crystal  space group  system  functional  remark  volume [Å³/atom]  expt.
WMo3S8  P-6m2  -  GFN1-xTB (tight binding)  doubtful: it relaxed to a cell whose proportions differ from the given one's by over 8%  18  -
rhombohedral Sn₃Ge₂C₉  R3m, No. 160  at a pressure of 0.5 GPa  vdW-DF2  -  14  -
orthorhombic TiVSi₄  F222, No. 22  +1% isotropic strain within the (100) plane  DFT (PBE)  -  14  -
cubic NaMoO₃  Pm3̄m, No. 221  -  PET-MAD-S 1.6 (machine-learned potential)  -  12  -
tetragonal Sr₂RuTaO₆  P4/mmm, No. 123  -  MACE-MPA-0 (machine-learned potential)  -  13  -
monoclinic InGa₂AlP₄  Cm, No. 8  +2% isotropic strain within the (010) plane  GFN1-xTB (tight binding)  -  24  -
wurtzite MgTe  P63mc  -1% biaxial strain in the (11-20) plane  DFT (PBE)  -  34  unstrained MgTe (P63mc): volume = 32.42 Å³/atom (diffraction)
SiGe  R3m  +1% biaxial strain in the (11-20) plane  DFT (PBEsol)  -  22  -